First-principles data

We ran DFT-PBE on a 2D sheet of SnTaZrSe₂S₄ and found that its vacuum work function is 5.53 eV.

We ran DFT (LDA) on a 2D sheet of ordered In₀.₅Ga₀.₅Se (R3m) (number of layers: 2) (remark: doubtful) and found that its CBM depth below vacuum is 4.81 eV.

When WGeSi (C2/m) is calculated with PET-OMAD-S (machine-learned potential), the frequency of the lowest Γ-point optical mode (negative values denote imaginary frequencies) is 122.4 cm-1.

When the (11-20) surface of CsBiF6 (R-3) (4.0 Å film) is calculated with HSE06@PBE, the CBM depth below vacuum is 5.60 eV.

We ran PET-MAD-S 1.6 (machine-learned potential) on CdZnC₂O₆ (R3̄) and found that its volume per atom is 10.3 Å³ per atom.

We ran DFT-PBE on the (110) surface of CoNiAl2 (P4/mmm) (6.1 Å film) and found that its average nearest-neighbor distance is 2.451 Å, its distance between the top and bottom atomic planes of the slab is 4.263 Å and its minimum distance between any two atoms is 2.405 Å.

When a neutral iron vacancy (V_{Fe}) (next to 4 Fe, 4 Pt and 4 Ta) in intermetallic ScTaFe₃Pt₃ (P4̄m2) (referenced to the elemental phases, 32 atoms per supercell, biaxial ε∥ = -1% in (001)) is calculated with PET-OMat-S (machine-learned potential), the ΔEf is 1.42 eV.

We ran DFT-PBEsol on the (100) facet of NbCrN (niobium chromium nitride) (P4/nmm) (film thickness 6.0 Å) and found that its vacuum work function is 3.97 eV.

We ran MACE-MPA-0 (machine-learned potential) on a neutral Fe-on-Ti antisite in TiFeB2 (Pmn21) (32-atom cell, from the pure elements) (remark: not the ground state) and found that its ΔEf is 1.44 eV.

When a nitrogen-for-oxygen substitution (N_{O}) in Ag₅Pb₂O₆ (silver lead oxide) (P3̄1m) (doped with 16.7% nitrogen) is calculated with DFT-PBEsol (remark: doubtful), the average DOS within approximately ±0.4 eV of the Fermi level is 0.138 states/eV per atom.

We ran PET-OMat-S (machine-learned potential) on ordered MnSb₀.₂₅As₀.₇₅ (P6̄m2) and found that its volume per atom is 17.2 Å³ per atom.

We ran r2SCAN+rVV10 on the (10-10) surface of MgZnSe2 (R-3m) (4.4 Å film) and found that its computed band gap is 0.30 eV.

When GaIn₃As₂Sb₂ (P3m1) is calculated with DFT-PBE, the ΔHf is -0.17 eV/atom.

When ordered Ge₀.₅Si₀.₅O₂ (110) (C222₁) (film thickness 10.2 Å) is calculated with vdW-DF2 (remark: doubtful: it includes the strain energy of another functional's geometry), the specific surface energy is 1.19 J/m^2.

We ran DFT-PBEsol on an antimony-for-tin substitution (Sb_{Sn}) in KLiSnN₂ (potassium lithium tin nitride) (P4̄m2) (site fraction 1/6) and found that its lattice parameter a is 3.716 Å, its unit cell dimension c is 6.224 Å, its avg. dopant–NN distance (4 neighbors) is 2.060 Å and its relative change in volume per atom is 1.113 %.

When a lutetium-for-lanthanum substitution (Lu_{La}) in Rh₂LaB₂C (I4/mmm) (site fraction 1/5) is calculated with DFT (LDA), the average DOS within approximately ±0.4 eV of the Fermi level is 0.360 states/eV per atom.

We ran DFT-PBE on the (101) surface of Co2B (I4/mcm) (4.8 Å film) and found that its average DOS within approximately ±0.2 eV of the Fermi level is 1.254 states/eV per atom, its spin polarisation of the electronic states near the Fermi level is -64.76 % and its maximum spin magnetic moment on a single atom is 1.195 μB.

We ran r2SCAN+D3(BJ) on a 2D sheet of GaInSeTe (P3m1) (number of layers: 4) (remark: doubtful) and found that its valence band maximum below the vacuum level is 4.72 eV.

When the (100) facet of Sr₂ZrTiO₆ (strontium zirconium titanium oxide) (I4/m) (film thickness 5.6 Å) is calculated with DFT-PBEsol, the CBM depth below vacuum is 1.79 eV.

We ran PBE+D3 on ordered Sn₀.₂₅Ge₀.₇₅ (R3m) and found that its average DOS within approximately ±0.2 eV of the Fermi level is 0.060 states/eV per atom.

When intermetallic AlCu (R3̄m) is calculated with DFT-PBE, the average DOS within approximately ±0.2 eV of the Fermi level is 0.313 states/eV per atom and the Fermi velocity averaged over the Fermi surface is 9.826 10⁵ m/s.

When a tantalum-for-zirconium substitution (Ta_{Zr}) in ZrHf₂BC₂ (P3m1) (site fraction 1/4) is calculated with vdW-DF2 (remark: doubtful: it includes the strain energy of another functional's geometry), the substitution energy E_sub is -0.05 eV.

We ran DFT-PBEsol on LiGaTe₂ (lithium gallium telluride) (R3m) and found that its lattice parameter a is 4.338 Å and its unit cell dimension c is 21.40 Å.

When the (010) surface of PtPdMg2 (C2/m) (9.0 Å film) is calculated with PET-MAD-S 1.6 (machine-learned potential), the specific surface energy is 1.27 J/m^2.

When Ag4LiZn3 (Im-3m) is calculated with DFT-r2SCAN, the volume per atom is 15.4 Å³ per atom.

We ran RPBE on a neutral Ru-on-Ta antisite in Ti2TaNbRu4 (P4/mmm) (32-atom cell) and found that its average DOS within approximately ±0.4 eV of the Fermi level is 0.782 states/eV per atom.

We ran PET-OMat-S (machine-learned potential) on intermetallic Ag₂InSn (P2₁/m) (remark: doubtful: it relaxed to a cell whose proportions differ from the given one's by over 8%) and found that its K0 is 55 GPa.

When ordered MgS₀.₆Te₀.₄ (100) (I4̄m2) (film thickness 8.6 Å) is calculated with DFT-r2SCAN, the CBM depth below vacuum is 3.00 eV.

When a 2D sheet of ZrSSe (P3m1) (1L) is calculated with optB88-vdW (remark: doubtful), the CBM depth below vacuum is 5.27 eV.

When Y5Ir3 (P4/ncc) is calculated with DFT-PBEsol, the average DOS within approximately ±0.4 eV of the Fermi level is 0.673 states/eV per atom.

We ran r2SCAN+rVV10 on Pb₅SnO₆ (lead tin oxide) (Pm) and found that its computed band gap is 1.18 eV.

When WP2 (Cmc21) is calculated with SevenNet-l3i5 (machine-learned potential), the volume per atom is 14.9 Å³ per atom. Measurements on WP2 (Cmc21) find a volume of 14.64 Å³/atom (diffraction).